Computed values

When a (001)-oriented surface of orthorhombic V3Si4As2 (#21) (d_slab = 19.3 Å) is calculated with DFT (LDA), the WF is 4.7 eV.

When a 2D slab of monoclinic MoSeTe (#8) (1L nanosheet) is calculated with PBE+D3(BJ), the mean NN distance is 2.600 Å, the thickness between the outermost atoms is 3.499 Å and the a is 3.393 Å.

When a (001)-oriented surface of tetragonal Sc2AlN3 (#139) (d_slab = 13.1 Å) is calculated with DFT (PBE), the IP is 3.1 eV.

When rock-salt BaS (Fm-3m) is calculated with DFT (PBEsol), the mean clamped-ion dielectric constant is 4.997, the isotropically averaged refractive index n(λ → ∞) is 2.235 and the optical anisotropy Δn (n_e − n_o) is 0.000. Measurements on it find an electronic permittivity of 4.5 (rock-salt) and a refractive index of 2.155 (at 589 nm, 298 K).

We ran DFT (PBEsol) on rhombohedral GaAs (#166) and found that its average volume per atom is 23 Å3/atom. Experiment gives GaAs (F-43m) a volume of 22.59 Å³/atom (diffraction).

When a neutral O vacancy (site 1 of 3) in MgZn4O5 (R-3m) (40-atom cell, from the pure elements) is calculated with DFT (PBEsol), the formation energy is 5.2 eV.

We ran DFT (PBEsol) on Sn substituting for Al (next to 9 Al and 4 Rh) in RhCuAl6 (P4/mmm) (1 in 24) (remark: doubtful) and found that its DOS near E_F (about ±0.4 eV) is 0.413 states/eV per atom.

When trirutile Ta2MgO6 is calculated with HSE06@PBE, the calculated widest gap in the density of states around E_F is 4.747 eV and the calculated highest occupied to lowest unoccupied eigenvalue gap is 4.747 eV. Experimentally, it has an optical gap of 4.28 eV (at an unstated temperature, from the absorption edge in transmission, on a single crystal).

We ran DFT (LDA) on the (111) surface of NiSi2 (Fm-3m) (12.6 Å film) and found that its WF is 4.8 eV. In experiments on NiSi2 (Fm-3m), the work function is 5.03 eV.

We ran PW91 on the (100) surface of Ti2SiGe3 (C2) (8.7 Å film) and found that its DOS near E_F (about ±0.2 eV) is 0.565 states/eV per atom.

We ran optB86b-vdW on a (010)-oriented surface of monoclinic BaNCSCl (#11) (d_slab = 4.6 Å) and found that its IP is 6.6 eV.

When TaSe2 (C2/m) is calculated with PBE+D3(BJ), the average volume per atom is 21 Å3/atom. Experimentally, TaSe2 (P63/mmc) has a volume of 21.67 Å³/atom (diffraction).

When W substituting for Mo in Rb2MoO4 (P-1) (1 in 4) is calculated with HSE06@PBE, the calculated widest gap in the density of states around E_F is 6.290 eV and the calculated highest occupied to lowest unoccupied eigenvalue gap is 6.290 eV.

When O3-NaCoO2 (R-3m) is calculated with DFT (PBE), the a is 2.928 Å and the c is 15.60 Å. Experiment gives it a = 2.889, c = 15.609 Å (O3 three-layer trigonal, single crystal, hexagonal setting, single-crystal diffraction).

We ran DFT (r2SCAN) on cadmium replacing zinc in tetragonal ZnTh2 (#140) (12.5% Cd substitution) and found that its a is 7.713 Å, its c is 5.503 Å, its mean distance between the dopant and its 2 nearest neighbours is 2.802 Å and its lattice volume change on a per-atom basis is 1.380 %.

When hafnium replacing tantalum in rhombohedral TaLi2SbO6 (#146) (1 of 4 replaced) is calculated with DFT (r2SCAN), the calculated widest gap in the density of states around E_F is 3.655 eV and the calculated highest occupied to lowest unoccupied eigenvalue gap is 0.000 eV.

We ran PW91 on a (001) film of ScLuO3 (about 12 Å thick (on the ordered crystal's own axes), with Se for the outermost O) and found that its calculated bandgap is 0.4 eV.

When a sheet of Cu2STe (P4mm) (2 layers) is calculated with PBE+D3 (remark: doubtful), the WF is 6.1 eV.

When a (010)-oriented surface of monoclinic NiCoGeSi (#11) (d_slab = 6.5 Å) is calculated with DFT (PBE), the mean NN distance is 2.251 Å, the separation of the film's two opposite outermost atomic planes is 4.988 Å and the minimum atomic pair distance r_min is 2.206 Å.

We ran PBE+D3(BJ) on phosphorus replacing tellurium in rhombohedral CrSiTe3 (#148) (1 of 18 replaced) and found that its a is 6.728 Å, its c is 19.60 Å, its mean distance between the dopant and its 3 nearest neighbours is 2.311 Å and its lattice volume change on a per-atom basis is -2.209 %.

When a (101)-oriented surface of tetragonal Al4CuRu (#123) (d_slab = 6.7 Å) is calculated with DFT (LDA) (remark: doubtful: it includes the strain energy of another functional's geometry), the surface energy per unit area is 1.5 J m-2.

We ran PBE+D3(BJ) on a 2D slab of tetragonal CuSnO2 (#99) (3 monolayers) and found that its WF is 5.1 eV.

We ran HSE06@PBE on a (110) film of CdO (about 14 Å thick) and found that its calculated bandgap is 1.0 eV.

We ran DFT (PBEsol) on phosphorus replacing sulfur in trigonal Cd3SSe2 (#164) (1 of 4 replaced) and found that its energy of substitution is 1.8 eV.